{"compound": "rock salt PbTe", "space_group": "No. 225", "method": "r2SCAN+rVV10", "Pugh ratio (K/G)": 1.62, "compressional wave velocity [km/s]": 3.16, "transverse sound velocity [km/s]": 1.84, "vm [km/s]": 2.04, "TD [K]": 187, "minimum lattice thermal conductivity [W/(m·K)]": 0.36, "experiment": "longitudinal speed of sound 2910 m/s (300 K, ultrasonic pulse-echo), transverse speed of sound 1610 m/s (rock-salt, ultrasonic), mean speed of sound 1.814 km/s (polycrystal, 295 K, ultrasonic pulse-echo), Debye temperature 136 K (from elastic constants, ultrasonic wave velocity)"}
{"compound": "ScWIr6", "space_group": "No. 123", "method": "r2SCAN", "remark": "metallic, and in good metals electrons carry most of the heat", "Pugh ratio (K/G)": 1.57, "compressional wave velocity [km/s]": 5.48, "transverse sound velocity [km/s]": 3.21, "vm [km/s]": 3.56, "TD [K]": 433, "minimum lattice thermal conductivity [W/(m·K)]": 1.1}
{"compound": "RbBi(SeO4)2", "space_group": "No. 147", "method": "r2SCAN", "Pugh ratio (K/G)": 1.45, "compressional wave velocity [km/s]": 2.58, "transverse sound velocity [km/s]": 1.55, "vm [km/s]": 1.71, "TD [K]": 195, "minimum lattice thermal conductivity [W/(m·K)]": 0.46}
{"compound": "Nd2MoC2", "space_group": "No. 136", "method": "r2SCAN", "remark": "metallic, and in good metals electrons carry most of the heat", "Pugh ratio (K/G)": 1.89, "compressional wave velocity [km/s]": 5.37, "transverse sound velocity [km/s]": 2.99, "vm [km/s]": 3.33, "TD [K]": 381, "minimum lattice thermal conductivity [W/(m·K)]": 0.93}